Computed values

ordered Hg0.5Cd0.5S [No. 115]
functional: r²SCAN
ΔH_f: -0.51 eV atom⁻¹

TiCrGe [No. 189]
functional: r2SCAN+rVV10
mean atomic volume: 14.9 Å³/atom

monoclinic MoO2 [P21/c], no spin
functional: r2SCAN+U+rVV10
ΔH_f: -1.88 eV atom⁻¹
observed: MoO2 (P21/c): formation enthalpy = -588.9 kJ/mol (298 K)

MgGaAlH8 [P2]
functional: r2SCAN+rVV10
ΔH_f: -0.04 eV atom⁻¹

cadmium thiogermanate [No. 9]
functional: r2SCANh
net spin moment: 0.00 μ_B/atom

SiH2F2 [No. 92]
functional: r2SCAN+D4
mean atomic volume: 13.7 Å³/atom

Ca2Ag3Zn14 [No. 166]
functional: r²SCAN
density: 6.94 g/cm³
energy relative to competing phases: 30 meV atom⁻¹
cohesive energy: 1.93 eV atom⁻¹
D(E_F): 0.31 per eV per atom

CuSc3SiS7 [P63]
functional: r2SCANh
mean atomic volume: 18.2 Å³/atom

Co(BF4)F3 [Cmm2]
functional: r2SCAN+U
density: 2.58 g/cm³
energy relative to competing phases: 65 meV atom⁻¹

NaLa(O2)2 [No. 122]
functional: r²SCAN
density: 4.14 g/cm³
energy relative to competing phases: 106 meV atom⁻¹
cohesive energy: 4.62 eV atom⁻¹

CaNiRh [No. 91]
functional: r²SCAN
density: 6.88 g/cm³
cohesive energy: 4.40 eV atom⁻¹
D(E_F): 0.56 per eV per atom

FeBe5 [P-3m1]
functional: r²SCAN
mean atomic volume: 8.4 Å³/atom

K3Fe2Cl9 [No. 5]
functional: r2SCAN+U+rVV10
energy relative to competing phases: 1 meV atom⁻¹

CsAuBr3 [Pm-3m]
functional: r²SCAN
density: 5.98 g/cm³
energy relative to competing phases: 50 meV atom⁻¹
cohesive energy: 2.61 eV atom⁻¹
D(E_F): 0.19 per eV per atom

Ti3TaC4 [No. 12]
functional: r²SCAN
ΔH_f: -0.96 eV atom⁻¹

NiMnCl4 [P21212]
functional: a study of an altermagnet's splitting in HSE06 (with r2SCAN+U+rVV10's k-mesh correction)
remark: from a coarse k-mesh
mean altermagnetic spin-splitting energy calculated with the HSE06 hybrid functional: 0.068 eV

potassium hexachlorotantalate(V) [No. 12]
functional: r2SCAN+rVV10
density: 3.12 g/cm³
cohesive energy: 3.99 eV atom⁻¹

PSN [No. 8]
functional: r2SCAN+rVV10
ΔH_f: -2.57 eV atom⁻¹

Na3Cu3P2 [R-3m]
functional: HSEsol
ΔH_f: -0.38 eV atom⁻¹

TaPO2N2 [No. 63]
functional: r2SCAN+rVV10
density: 6.68 g/cm³
energy relative to competing phases: 52 meV atom⁻¹
cohesive energy: 6.31 eV atom⁻¹

orthorhombic Bi2Se3 [Pnma]
functional: r2SCAN+rVV10
mean atomic volume: 29.4 Å³/atom
observed: volume = 28.11 Å³/atom (diffraction)

Cs5K2Pb8 [No. 166]
functional: r²SCAN
highest magnetic moment on any atom: 0.05 Bohr magnetons
magnetisation μ_0M: 0.01 T
Fermi-level spin polarization magnitude: 50 %
energy of the lowest non-ferromagnetic order relative to the ferromagnetic state: 3 meV per magnetic atom

V4HO5 [C2]
functional: r2SCAN+U
mean atomic volume: 10.1 Å³/atom

TmNi2Si2 [I4/mmm]
functional: GGA-PBE
ΔH_f: -0.85 eV atom⁻¹